Calculated properties

| crystal | space group | case | method | remark | result | experiment |
|---|---|---|---|---|---|---|
| herzenbergite (SnS) | - | biaxial ε∥ = -3.6%, (010) plane | LAK | - | computed minimum direct energy gap 1.496 eV | unstrained SnS (alpha-SnS, orthorhombic Pnma): smallest direct gap = 1.39 eV (single crystal, 27 K, spectroscopic ellipsometry) |
| Ta2RhAl3 | P63/mmc | - | mBEEF | - | atomic volume 14.9 Å³ per atom | - |
| KTaO3 | Pm-3m | +1.5% biaxial strain in the (110) plane | PBEsol | without LO-TO splitting | highest Γ-point phonon frequency 527 cm-1 | unstrained KTaO3 (Pm-3m): highest zone-centre phonon = 546 cm⁻¹ (single crystal, 300 K, hyper-Raman scattering) |
| In3GaAl3As7 | #160 | - | LDA | doubtful: it includes the strain energy of another functional's geometry | formation energy -0.32 eV/atom | - |
| Mn2AlB2 MAB phase | - | - | MACE-MPA-0 (machine-learned potential) | - | formation energy -0.51 eV/atom | - |
| MgAgInAl | #8 | - | PBEsol | - | ν_VRH 0.317; aggregate compressional wave velocity VP 4.134 km/s; polycrystalline transverse sound velocity 2.142 km/s; θD from the mean sound velocity 260.1 K | - |
| BeCd2Hg3Te6 | #156 | - | HISS | - | computed energy gap 1.00 eV | - |
| SrAgP | P63/mmc | on the lattice of BaAgP | r2SCAN | - | mean NN distance 2.876 angstrom; ⟨dNN⟩ (Sr site, 12-fold coordination) 3.429 angstrom | - |
| HgZn4Te5 | Imm2 | - | SG4 | - | harmonic mean of the directional hole effective masses 0.161 m₀ | - |
| LiIrTe2 | #194 | - | r2SCAN | without LO-TO splitting | highest Γ-point phonon frequency 255 cm-1 | - |
| PbSi4C5 | #119 | - | PET-MAD-S 1.6+D3(BJ) (machine-learned potential) | - | frequency of the lowest Γ-point optical mode (negative values denote imaginary frequencies) 108.2 cm-1; mean phonon thermal conductivity κph at a temperature of 300 K 125.0 W/(m K); lattice contribution to the thermal conductivity normal to the c axis at 300 K 165.1 W/(m K); Tr(κL)/3 at 300 K with zero isotopic mass variance 134.7 W/(m K) | - |
| Ta3Mo | #71 | lattice parameters set to Zr3Mo values | HSE06 | - | D(E) averaged from about 0.2 eV below to about 0.2 eV above EF 0.833 states/eV per atom; mean Fermi speed 4.388 10⁵ m/s | - |